Calculated properties

| Crystal | Space group | Case | Method | Remark | Volume per atom [Å³ per atom] | experimental value |
|---|---|---|---|---|---|---|
| RbSrCoO3 | Cmce | - | PBE+U | - | 17.0 | - |
| Ta2Nb4AsP5 | Imm2 | +1% uniaxial strain along [001] | GGA-PBEsol | - | 15.9 | - |
| YInAlGaO6 | R3 | -0.5% biaxial strain in the (0001) plane | GGA-PBEsol | - | 10.6 | - |
| SnGeSe4 | C2/m | C2/m order | PBE+D3(BJ) | - | 23.9 | - |
| MoN (molybdenum mononitride) | P63/mmc | -1% biaxial strain in the (0001) plane | MACE-MPA-0 (machine-learned potential) | - | 9.8 | unstrained MoN (P63mc): volume 10.01 Å³/atom (diffraction) |
| Sc2InAlN4 | Cmmm | - | LAK | - | 11.2 | - |
| ZrNbN2 | P4/mmm | +1.2% biaxial strain in the (001) plane | GGA-PBE | - | 11.7 | - |
| Fe6PtNi | P4/mmm | -0.75% uniaxial strain along [110] | GGA-PBEsol | - | 11.8 | - |
| PbZnSeTe | Fmmm | at 4 GPa | PET-OMat-S (machine-learned potential) | doubtful: it relaxed to a cell whose proportions differ from the given one's by over 8% | 25.1 | - |
| WTi3O8 | C2/m | +2% biaxial strain in the (001) plane | r²SCAN | - | 10.9 | - |
| L10 AuAg | P4/mmm | - | GGA-PBEsol | - | 16.9 | - |
| HfPtSe4 | P2/m | -3.6% biaxial strain in the (100) plane | PBE+D3(BJ) | - | 21.5 | - |